According to LDA, the Oᵢ⁰ defect in monoclinic Fr₂Na₃Br₅ (space group C2/m, #12) (30-atom host supercell) (remark: doubtful: differences from other cells or methods may come from unequal k-meshes, smearings or other settings) has a largest atomic spin magnetic moment of 1.114 μ_B. At the MGGAC level, the (100) surface plane of tetragonal FeGaAl (space group I4mm, #107) (12.1 Å thick layer) shows a largest atomic spin magnetic moment of 3.003 μ_B. At the HISS level, the (0001) surface of MnNi3 (space group P63/mmc) (4.0 Å film) shows a largest atomic spin magnetic moment of 4.277 μ_B. According to vdW-DF2, the P_S defect (site 6 of 7) in monoclinic GeSb₄S₇ (space group P2₁/m, #11) (1/28 substitution) has a largest atomic spin magnetic moment of 0.167 μ_B. At the BEEF-vdW level, Mo4GaSe8 (space group I-4m2) (remark: doubtful: the smearing may have much effect on the result) shows a largest atomic spin magnetic moment of 0.213 μ_B. According to r²SCAN, the (101̄1) surface plane of ilmenite-type sodium manganese trichloride (21.6 Å thick layer) has a largest atomic spin magnetic moment of 4.573 μ_B. According to r²SCAN, trigonal TlNiGaF₆ (space group P312, #149) has a largest atomic spin magnetic moment of 1.756 μ_B. At the r2SCAN+rVV10 level, vanadium substituting for Ti (site 3 of 3) in monoclinic PbTi₃O₇ (space group P2₁/m, #11) (1/12 substitution) (remark: doubtful: differences from other cells or methods may come from unequal k-meshes, smearings or other settings) shows a largest atomic spin magnetic moment of 0.759 μ_B. At the HSE06 level, NdY3S6 (space group P21/m) shows a largest atomic spin magnetic moment of 2.847 μ_B. According to HSE06, orthorhombic BaNiF₄ (barium nickel tetrafluoride) (space group Cmc2₁, #36) has a largest atomic spin magnetic moment of 1.798 μ_B. Experiment gives BaNiF4 (Cmc21) an ordered moment of 1.96 μB (for Ni, 4.2 K, powder neutron diffraction). According to r²SCAN, the As_S defect (next to 2 Au) in monoclinic LaAuS₂ (space group Pc, #7) (1/16 substitution) (remark: doubtful: the result may have an error that comes from the set-up or the analysis) has a largest atomic spin magnetic moment of 0.263 μ_B. At the PBEsol level, the F_O defect (2-fold site) in orthorhombic GdSeO₃Cl (space group Pnma, #62) (1/12 substitution) shows a largest atomic spin magnetic moment of 6.854 μ_B.